Calculated properties

[RPBE] alpha-gallium sesquioxide (R-3c): theoretical direct band gap = 3.050 eV [experimental value: smallest direct gap 5.32 eV (corundum)]
[PW91] cubic sodium copper bromide (Na3CuBr4) (P-43m): enthalpy of formation = -1.44 eV/atom
[PBE] rhombohedral BVC2 (R3m) (remark: without LO-TO splitting): highest-frequency Γ mode without LO–TO splitting = 774 cm⁻¹
[HSE06] monoclinic Zn3PbSe2Te2 (Pm), same cell size and shape as HgZn3Se2Te2: theoretical VBM–CBM gap = 0.83 eV
[PET-MAD-S 1.6 (machine-learned potential)] monoclinic titanium molybdenum silicide (TiMoSi4) (P21/m): enthalpy of formation = -0.36 eV/atom
[PBE] tetragonal sodium vanadium oxide (Na4VO4) (I-4): electronic density of states near the Fermi level (within about 0.2 eV) = 0.204 states/eV per atom
[PBE+D3(BJ)] MgSiN2 (P3m1), on the lattice of MgGeN2: me* = 0.23 m_e
[PBEsol] orthorhombic yttrium scandium indium nitride (YSc2InN4) (Pmm2), (001)-plane biaxial strain: +1%: theoretical direct band gap = 0.656 eV
[PBEsol] Co5Ni (P2/m), +0.75% biaxial strain in the (001) plane: unit cell dimension a = 4.284 Å, unit-cell parameter b = 2.460 Å, c-axis length = 5.971 Å, crystallographic density Dx = 9.325 g/cm^3, mean nearest-neighbour distance = 2.437 Å, minimum first-shell distance around Co = 2.431 Å
[PBEsol] L12 Pt3Ag: crystallographic density Dx = 18.80 g/cm^3, mean nearest-neighbour distance = 2.787 Å, unit cell dimension a = 3.941 Å, average distance from the Ag site to its 12 nearest neighbors = 2.787 Å [experimental value: a = 3.9 Å (AuCu3 I type (L1_2))]
[MACE-MPA-0 (machine-learned potential)] 2H-Si0.5Ge0.5, (0001)-plane biaxial strain: +2.4%: minimum optical phonon frequency ω_min at the Γ point (imaginary modes negative) = 91.85 cm⁻¹
[HSE06@PBE] orthorhombic lead monosulfide (Cmcm), same cell size and shape as SnS: theoretical VBM–CBM gap = 1.29 eV [experimental value: unstrained PbS (cubic, Fm-3m): band gap 0.41 eV (298 K)]
[WC] rhombohedral magnesium monoxide (R-3m): V/N = 9.6 Å³/atom [experimental value: MgO (Fm-3m): volume 9.34 Å³/atom (diffraction)]
[MACE-MPA-0 (machine-learned potential)] orthorhombic hafnium zirconium niobium nitride (HfZrNb2N4) (Pmm2): bulk modulus = 309 GPa
[GFN1-xTB (tight binding)] SiC (Pmma) (remark: doubtful: it relaxed to a cell whose proportions differ from the given one's by over 8%): minimum optical phonon frequency ω_min at the Γ point (imaginary modes negative) = 165.8 cm⁻¹
[HSEsol] monoclinic tantalum vanadium oxide (TaVO5) (P21/m), -3% axial strain in the [100] direction: theoretical VBM–CBM gap = 2.83 eV
[PBE] orthorhombic GeHfO4 (Cmmm), -1.6% axial strain in the [001] direction: unit cell dimension a = 6.639 Å, unit-cell parameter b = 6.736 Å, c-axis length = 3.029 Å, crystallographic density Dx = 7.725 g/cm^3, mean nearest-neighbour distance = 1.959 Å, minimum first-shell distance around Hf = 2.057 Å
[RPBE] orthorhombic hafnium tungsten oxide (HfWO5) (Pmn21), -1.5% axial strain in the [100] direction: E_strain = 2.318 meV/atom, uniaxial stress σ (positive in tension) = -3.371 GPa
[PBEsol] Y2Zn3Sb4 (P-43m), at 1 GPa: unit cell dimension a = 6.518 Å, crystallographic density Dx = 5.162 g/cm^3, mean nearest-neighbour distance = 2.803 Å, average distance from the Y site to its 4 nearest neighbors = 2.823 Å
[PBEsol+D3(BJ)] cubic lithium copper sulfide (LiCuS) (F-43m), P = 8 GPa: V/N = 12.2 Å³/atom
[PBE+U] KBiVO4 (R-3): V/N = 18.8 Å³/atom
[LDA] trigonal Zn2AsBr (P3m1): bulk modulus = 42 GPa
[CHGNet 0.3.0 (machine-learned potential)] rhombohedral hafnium nitride (Hf3N2) (R3m), (10-10)-plane biaxial strain: +1.6%: E_strain = 4.704 meV/atom, mean biaxial stress (tension positive) = 3.388 GPa
[PBE] KCrAs2S7 (C2), +0.8% biaxial strain in the (001) plane: net magnetic moment μ = 0.27 Bohr magnetons per atom
[HSE06@PBE] trigonal ZrSSe (P3m1): theoretical direct band gap = 2.329 eV
[PBEsol] C (Fd-3m), +3% biaxial strain in the (001) plane, other dimensions held: mean nearest-neighbour distance = 1.570 Å, minimum first-shell distance around C = 1.570 Å, longest C bond length in the first coordination shell = 1.570 Å
[PBE] Pb8Cd2S5Te5 (Cm): enthalpy of formation = -0.42 eV/atom
[PBE] CdAl2Te4 (Fd-3m): minimum optical phonon frequency ω_min at the Γ point (imaginary modes negative) = 55.57 cm⁻¹, extraordinary minus ordinary refractive index = 0.000
[SevenNet-l3i5 (machine-learned potential)] orthorhombic ruthenium palladium nickel silicide (RuPd2Ni3Si3) (Amm2), (001)-plane biaxial strain: +1.5%: E_strain = 3.683 meV/atom, mean biaxial stress (tension positive) = 3.095 GPa
[PBE] ordered W0.5Mo0.5Se2, two-dimensional (2D) nanosheet, +0.75% in-plane uniaxial strain perpendicular to the shortest lattice vector: EA = 3.68 eV
[r²SCAN] rhombohedral scandium yttrium indium oxide (ScY2InO6) (R3): enthalpy of formation = -3.37 eV/atom
[rev-vdW-DF2] MgPtAgGa (F-43m): enthalpy of formation = -0.34 eV/atom